Compound & Symmetry & Case & Functional & Remark & Volume per atom [Å³/atom] & experiment \\
\hline
YNbO4 & I4_1/amd, No. 141 & - & PBEsol & - & 14.4 & YNbO4 (C2/c): volume 12.36 Å³/atom (diffraction) \\
Ba2BeN2 & I4/mmm, No. 139 & - & r2SCAN+D4 & - & 20.3 & - \\
LaCoZn & P-6m2 & - & HSE06 & doubtful: a missing or small moment may come from starting with too little spin, or none & 20.6 & - \\
B19 MoRh & Pmma, No. 51 & uniaxially strained by +2.4% along [010] & PBEsol & - & 14.4 & - \\
Hf2GeN4 & I-42d, No. 122 & uniaxially strained by +1.2% along [001] & BEEF-vdW & - & 13.1 & - \\
Ag2CdSiSe2Te2 & C2, No. 5 & - & HISS+SOC & - & 28.3 & - \\
W2Si3C5 & R3m, No. 160 & - & HSE12 & - & 11.2 & - \\
beta-GaN & - & uniaxially strained by +3% along [111] & MS-B86bl & - & 11.7 & unstrained GaN (P63mc): volume 11.52 Å³/atom (diffraction) \\
Hf2MoC3 & C2/m, No. 12 & - & BEEF-vdW & - & 11.7 & - \\
SrCuGe3 & I4mm, No. 107 & - & vdW-DF2 & - & 23.1 & - \\
NbTaAl10 & P312, No. 149 & - & PET-OMat-S (machine-learned potential) & - & 16.3 & - \\
Hf3NbC4 & Pm-3m, No. 221 & - & LAK & - & 12.4 & - \\
HfRhIrSn & F-43m, No. 216 & - & r2SCAN-L & - & 17.2 & - \\
Al7P2As3N2 & R3m, No. 160 & - & SevenNet-l3i5 (machine-learned potential) & - & 18.6 & - \\
ScTa2Al4 & I4/mmm, No. 139 & - & rev-vdW-DF2 & - & 17.8 & - \\
Na2InPb & F-43m, No. 216 & - & PBEsol & - & 26.8 & - \\
YPd2Zn & Fm-3m, No. 225 & - & MS2 & - & 17.5 & - \\
LaCoP & I4_1md, No. 109 & - & LDA & - & 18.0 & - \\
Ba2HFCl2 & P-4m2 & - & r2SCAN & - & 23.3 & - \\
Ti2ZrMoC4 & Pmmm & - & r2SCAN & - & 10.9 & - \\
MgZn7S6O2 & P3m1, No. 156 & - & SevenNet-l3i5 (machine-learned potential) & - & 18.2 & - \\
Ge-I & - & pressure: 1 GPa & LDA & - & 21.6 & Ge (Fd-3m) at ambient pressure: volume 22.64 Å³/atom (298 K, diffraction) \\
Rb3LuBr6 & R-3, No. 148 & - & PET-OMat-S+D3(BJ) (machine-learned potential) & - & 39.1 & - \\
Zr2Hf2CoIrSi4 & C222, No. 21 & - & HSE06 & - & 17.0 & - \\